Calculated properties

When Bi2FeAlO6 (space group R3) is calculated with PBE, the atomic volume is 12.3 Å³/atom.
When orthorhombic Rb2Se3 (space group Cmc21) is calculated with SevenNet-l3i5 (machine-learned potential), the atomic volume is 36.0 Å³/atom. Measurements on it find a volume of 34.02 Å³/atom (diffraction).